InNZr2 MAX phase; PBEsol; N(E) within ~0.2 eV of EF 0.398 states/eV per atom
Ni4Cd3Ge3 (P2/m), at 20 GPa; PBE; N(E) within ~0.2 eV of EF 0.306 states/eV per atom
AgPb (Pm-3m); r²SCAN; N(E) within ~0.2 eV of EF 0.332 states/eV per atom; mean Fermi speed 11.81 10⁵ m/s; Voigt–Reuss–Hill shear modulus 6.20 GPa; VRH-averaged elastic modulus E 17.98 GPa; C11 64.60 GPa; C12 59.45 GPa
D019 Fe3Sn (P63/mmc), spins alternating (0001) planes; revPBE; N(E) within ~0.2 eV of EF 0.904 states/eV per atom; maximum local spin moment 2.200 μ_B; vs lab value: Fe3Sn (P63/mmc): ordered moment 2.2 μB (for Fe, saturation magnetisation)
HfSe2 (P6_3/mmc); LDA (remark: doubtful); N(E) within ~0.2 eV of EF 0.212 states/eV per atom
Heusler GeMnNi2 (Fm-3m); LDA; N(E) within ~0.2 eV of EF 0.674 states/eV per atom; mean Fermi speed 3.862 10⁵ m/s; spin polarization ratio near the Fermi energy -25.55 %; maximum local spin moment 3.092 μ_B
CsCl-type AlFe; r²SCAN; N(E) within ~0.2 eV of EF 1.025 states/eV per atom; mean Fermi speed 3.214 10⁵ m/s; spin polarization ratio near the Fermi energy -81.46 %; maximum local spin moment 0.863 μ_B; vs lab value: ordered moment 0 μB (for Fe)
HfN5Nb2Zr2 (R3m); WC (remark: doubtful); N(E) within ~0.2 eV of EF 0.312 states/eV per atom
CrMoNi2 (P4/mmm); WC (remark: doubtful); N(E) within ~0.2 eV of EF 1.179 states/eV per atom; mean Fermi speed 2.893 10⁵ m/s
BiLiPtRh (F-43m), at 6 GPa; PBE (remark: doubtful: the average over energy may be far from the value at the Fermi level itself, and can even change the other way); N(E) within ~0.2 eV of EF 0.897 states/eV per atom
CHfNTi (P4/mmm), +1.6% uniaxial strain along [001], other dimensions held; PBEsol; N(E) within ~0.2 eV of EF 0.309 states/eV per atom; mean Fermi speed 6.402 10⁵ m/s; total energy per atom referenced to zero strain 5.236 meV per atom; tension-positive uniaxial stress 9.216 GPa
CSi (P6_3/mmc); PBEsol; N(E) within ~0.2 eV of EF 0.112 states/eV per atom
CdMg6Sn (P4/mmm); PBE; N(E) within ~0.2 eV of EF 0.428 states/eV per atom
PbSb2Si (P3m1); r²SCAN; N(E) within ~0.2 eV of EF 0.226 states/eV per atom
FeO6Sr2Te (I4/m); r²SCAN (remark: doubtful); N(E) within ~0.2 eV of EF 0.088 states/eV per atom; spin polarization ratio near the Fermi energy -63.39 %
Pb2Pt3STe (R3m), +1.5% biaxial strain in the (0001) plane, other dimensions held; PBEsol (remark: doubtful); N(E) within ~0.2 eV of EF 0.269 states/eV per atom